Computed values

formula & space group & system & functional & volume [A^3/atom] & experiment \\
\hline
Ga$_2$InN$_3$ & No. 119 & - & PET-OMAD-S (machine-learned potential) & 12.7 & - \\
Ca2ZnN2 & I4/mmm & -0.8% biaxial strain in the (001) plane & PET-MAD-S 1.6 (machine-learned potential) & 15.7 & unstrained Ca2ZnN2 (I4/mmm): volume 16.26 Å³/atom (diffraction) \\
ordered AlP$_{0.5}$As$_{0.5}$ & No. 156 & +2.4% biaxial strain in the (0001) plane & LDA & 22.0 & - \\
KYS2 & R-3m & - & MACE-MPA-0 (machine-learned potential) & 26.3 & volume 25.54 Å³/atom (293 K, diffraction) \\